Simulation summary

With PBE, we obtain for AlGaLa2O6 (space group R-3, #148) a direction-averaged optical dielectric constant of 4.735. With PBEsol, we obtain for Mg2OS (space group P4/mmm, #123) a direction-averaged optical dielectric constant of 4.572, a direction-averaged n(0) of 2.138 and a double refraction (ne − no) of -0.021. With PBEsol, we obtain for In2ClI (space group C2/m) (remark: doubtful) a direction-averaged optical dielectric constant of 9.119 and a direction-averaged n(0) of 3.020. Calculations on AlCu4In3O8 (space group P2/m, #10) with PBEsol (remark: doubtful) yield a direction-averaged optical dielectric constant of 5.504 and a direction-averaged n(0) of 2.346. With PBE, we obtain for Al2BGa3P6 (space group Cm, #8) a direction-averaged optical dielectric constant of 9.960. With PBE, we obtain for BrCl3LiNa3 (space group R3m, #160) a direction-averaged optical dielectric constant of 2.229, a direction-averaged n(0) of 1.493 and a double refraction (ne − no) of 0.002. With PBEsol, we obtain for Hf2ZrTiO8 (space group I-4) a direction-averaged optical dielectric constant of 5.574, a direction-averaged n(0) of 2.361 and a double refraction (ne − no) of -0.139. With PBEsol, we obtain for BaO6SnSrZr (space group F-43m, #216) a direction-averaged optical dielectric constant of 4.486, a direction-averaged n(0) of 2.118 and a double refraction (ne − no) of 0.000. In the lab, Al0.5Ga0.5N (alloy, P63mc) shows an electronic permittivity of 4.4 (film, in the basal plane, infrared ellipsometry). Calculations on AlGaN2 (space group Cm) with r²SCAN yield a direction-averaged optical dielectric constant of 4.838 and a direction-averaged n(0) of 2.200. Calculations on HfO8Ti2Zr (space group P-4m2, #115) with r²SCAN+D3(BJ)-ATM yield a direction-averaged optical dielectric constant of 6.168. Calculations on C4SiSn3 (space group P-43m, #215) with PBEsol yield a direction-averaged optical dielectric constant of 9.273, a direction-averaged n(0) of 3.045 and a double refraction (ne − no) of 0.000. Calculations on GaAl3PSb2As (space group Pm) with PBEsol (remark: doubtful) yield a direction-averaged optical dielectric constant of 11.73 and a direction-averaged n(0) of 3.425. With PBE, we obtain for Sc3Y2AlN6 (space group C2) a direction-averaged optical dielectric constant of 9.989. When C2CaO6Zn (R-3) is measured, the refractive index is 1.55 (minrecordite, at 589 nm, along c). With PBE+U, we obtain for minrecordite (C2CaO6Zn) a direction-averaged optical dielectric constant of 3.026, a direction-averaged n(0) of 1.740 and a double refraction (ne − no) of -0.219. Calculations on Na2O (space group Fm-3m) with PBEsol yield a direction-averaged optical dielectric constant of 3.239, a direction-averaged n(0) of 1.800 and a double refraction (ne − no) of 0.000. Experiment gives BrK (Fm-3m) an electronic permittivity of 2.34 and a refractive index of 1.54 (at 1550 nm). Calculations on B2 BrK with PBE yield a direction-averaged optical dielectric constant of 2.818, a direction-averaged n(0) of 1.679 and a double refraction (ne − no) of 0.000.